{"formula": "PdSBr2", "sg": "P-1, triclinic", "xc": "r2SCAN+rVV10", "mean atomic volume [Å³/atom]": 24.9}
{"formula": "Pa2K2S5", "sg": "Cmce, orthorhombic", "xc": "r2SCAN+rVV10", "mean atomic volume [Å³/atom]": 24.5}
{"formula": "Pd6Y2Sb3", "sg": "P-62m, hexagonal", "xc": "r2SCAN", "mean atomic volume [Å³/atom]": 20.6}
{"formula": "Ce3SbSe2", "sg": "P-3m1, trigonal", "xc": "r2SCAN+rVV10", "mean atomic volume [Å³/atom]": 29.2}
{"formula": "Er2MgGe2", "sg": "P4/mbm", "xc": "r2SCAN", "mean atomic volume [Å³/atom]": 21.6}
{"formula": "SrLaPt2As2", "sg": "P-3m1", "xc": "r2SCAN", "mean atomic volume [Å³/atom]": 23.1}
{"formula": "KAuS2O8", "sg": "P-1, triclinic", "xc": "r2SCAN", "mean atomic volume [Å³/atom]": 14.1, "measured": "KAuS2O8 (C2/c): volume = 13.87 Å³/atom (diffraction)"}
{"formula": "Ga5Rh4Co", "sg": "P4/mmm, tetragonal", "xc": "r2SCAN", "mean atomic volume [Å³/atom]": 13.2}
{"formula": "trinickel carbide", "sg": "P6_322, hexagonal", "xc": "r2SCAN", "mean atomic volume [Å³/atom]": 9.6}
{"formula": "SnPt2Hf2", "sg": "P4/mbm, tetragonal", "xc": "r2SCAN", "mean atomic volume [Å³/atom]": 19.2}
{"formula": "Zn2PdMn", "sg": "I4/mmm, tetragonal", "xc": "r2SCAN", "mean atomic volume [Å³/atom]": 14.2}
{"formula": "KCrHfS4", "sg": "P2/m", "xc": "r2SCAN", "mean atomic volume [Å³/atom]": 24.4}
{"formula": "HoNd2Cs3Te6", "sg": "C2/m, monoclinic", "xc": "r2SCAN+rVV10", "mean atomic volume [Å³/atom]": 40.2}
{"formula": "Ga2CuNi5", "sg": "Pbam, orthorhombic", "xc": "r2SCAN", "mean atomic volume [Å³/atom]": 11.2}
{"formula": "IrGd6Cl10", "sg": "P-1, triclinic", "xc": "r2SCAN+rVV10", "mean atomic volume [Å³/atom]": 28.1}
{"formula": "Zn2AuHf", "sg": "F-43m, cubic", "xc": "r2SCAN", "mean atomic volume [Å³/atom]": 16.6}
{"formula": "YVSe4", "sg": "P-1", "xc": "r2SCAN+rVV10", "mean atomic volume [Å³/atom]": 27.5}
{"formula": "GaMgBa", "sg": "Pnma, orthorhombic", "xc": "r2SCAN", "mean atomic volume [Å³/atom]": 29.6}
{"formula": "Cs4RbKAs2", "sg": "P-6m2", "xc": "r2SCAN+rVV10", "mean atomic volume [Å³/atom]": 43.8}
{"formula": "Mn4TaHf", "sg": "P-6m2, hexagonal", "xc": "r2SCAN", "mean atomic volume [Å³/atom]": 15.0}
{"formula": "La2Br5", "sg": "P2_1/m, monoclinic", "xc": "r2SCAN+rVV10", "mean atomic volume [Å³/atom]": 32.0, "measured": "volume = 32.13 Å³/atom (diffraction)"}
{"formula": "Al2Fe3Si", "sg": "P6_3/mmc, hexagonal", "xc": "r2SCAN", "mean atomic volume [Å³/atom]": 12.5}
{"formula": "Ni3MgCa2As4", "sg": "P-4m2, tetragonal", "xc": "r2SCAN", "mean atomic volume [Å³/atom]": 17.4}
{"formula": "CuPt4Sr2Ge3", "sg": "P-4m2, tetragonal", "xc": "r2SCAN", "mean atomic volume [Å³/atom]": 19.4}